{"formula": "Li₂Cu₁₂Ni₂Te₁₅ (lithium copper nickel telluride)", "sg": "Pm", "xc": "DFT (PBEsol)", "V/N [Å³ per atom]": 22}
{"formula": "Al₃RhS₆ (aluminum rhodium sulfide)", "sg": "Fdd2", "xc": "r2SCAN+D4", "mass density [g/cm3]": 3.54, "energy relative to the most stable decomposition products [meV per atom]": 71}
{"formula": "AgAu₂Sc₆Ga₃O₁₅", "sg": "Cmc2₁", "xc": "DFT (r2SCAN)", "net magnetic moment μ [μB/atom]": 0.0}
{"formula": "TiO₂ (titanium oxide)", "sg": "Pmmn", "case": "(001) facet", "xc": "r2SCAN+rVV10", "ionization potential (semilocal DFT) [eV]": 8.71, "electron affinity χ from a semilocal functional [eV]": 5.24, "measured": "TiO2 (P42/mnm): ionisation energy 7.36 eV (single crystal, (001) face, photoelectron spectroscopy); TiO2 (phase not stated): electron affinity 4.1 eV"}
{"formula": "SrY2Ge4O12", "sg": "P4/nbm", "xc": "DFT (r2SCAN)", "K_0 [GPa]": 118}
{"formula": "Sr4MgSiTe2Se", "sg": "P63/mmc", "xc": "r2SCAN+rVV10", "V/N [Å³ per atom]": 32}
{"formula": "In₂SiS₃", "sg": "P1̄", "xc": "r2SCAN+rVV10", "E_form [eV/atom]": -0.6}
{"formula": "La2CuGaO6", "sg": "P21/c", "xc": "DFT (r2SCAN)", "net magnetic moment μ [μB/atom]": 0.0}
{"formula": "LiSr₄BiTe₃ (lithium strontium bismuth telluride)", "sg": "P4/nmm", "case": "(001) facet", "xc": "r2SCAN+rVV10", "surface energy [J m⁻²]": 0.4}
{"formula": "CdSn₃O₇ (cadmium tin oxide)", "sg": "P1̄", "xc": "the study of doping limits (r2SCAN, against HSE06's band edges)", "E_pin(p-type) − E_VBM [eV]": 1.94, "E_C − E_F at the n-type doping limit [eV]": -1.25}
{"formula": "BaNi₂V₂O₈ (barium nickel vanadium oxide)", "sg": "R3̄", "case": "(0001) facet", "xc": "DFT (r2SCAN)", "remark": "on (0001), with the saddle 0.02 eV below the gas", "energy barrier for dissociating gaseous H₂O on the surface (r²SCAN) [eV]": 0.00}
{"formula": "Zr₅CN₄(011̄5) surface", "sg": "R3̄m", "xc": "DFT (r2SCAN)", "surface energy [J m⁻²]": 2.0}
{"formula": "FeNi₆Si (iron nickel silicide)", "sg": "Fm3̄m", "case": "(110) facet", "xc": "DFT (r2SCAN)", "surface energy [J m⁻²]": 2.5}
{"formula": "Sr₃YAlNb₄SiO₁₄", "sg": "P2₁", "xc": "DFT (r2SCAN)", "net magnetic moment μ [μB/atom]": 0.0}
{"formula": "Tl2WO4", "sg": "P-3m1", "xc": "DFT (r2SCAN)", "mass density [g/cm3]": 7.79, "energy relative to the most stable decomposition products [meV per atom]": 10, "cohesive energy [eV/atom]": 5.11, "measured": "Tl2WO4 (hexagonal): density 7.854 g/cm³"}
{"formula": "CaAl2As2", "sg": "P63/mmc", "case": "start: r²SCAN, carriers: holes", "xc": "G0W0@r2SCAN, with spin-orbit coupling where it matters, at 300 K", "DOS mass of holes m_dh from G0W0 quasiparticle bands [m0]": 0.36}
{"formula": "Mg₃Co₂Ge (magnesium cobalt germanide)", "sg": "Fd3̄m", "case": "(111) facet, slab: large", "xc": "DFT (r2SCAN)", "Cl adsorption energy (r2SCAN) [eV]": -2.32, "*OH adsorption energy ΔE from r2SCAN [eV]": -1.97, "r2SCAN adsorption energy of Cl relative to that of OH [eV]": -0.35}
{"formula": "Cu₁₆Hg₈Si₇PoTe₃₂", "sg": "Cm", "xc": "HSEsol", "energy relative to the most stable decomposition products [meV per atom]": 25}
{"formula": "LiMg₂Pt intermetallic", "sg": "Fm3̄m", "xc": "DFT (r2SCAN)", "net magnetic moment μ [μB/atom]": 0.0}
{"formula": "Ta₃In₂C₂ (tantalum indium carbide)", "sg": "P3̄m1", "xc": "DFT (r2SCAN)", "net magnetic moment μ [μB/atom]": 0.0}
{"formula": "Pb₄Zr₃TiO₁₂ (lead zirconium titanium oxide)", "sg": "Pm", "xc": "hybrid DFT (HSE06)", "theoretical E_g [eV]": 3.9}
{"formula": "CsLa₅Ge₂Te₄", "sg": "P2₁/m", "xc": "DFT (r2SCAN)", "theoretical minimum direct band gap [eV]": 0.21}
{"formula": "Ba₄Be₄Ge₁₉ (barium beryllium germanide)", "sg": "I4̄3m", "xc": "DFT (r2SCAN)", "E_form [eV/atom]": -0.3}
{"formula": "MgBe4Al2Ge2N8", "sg": "P2/c", "xc": "DFT (r2SCAN)", "theoretical E_g [eV]": 3.0}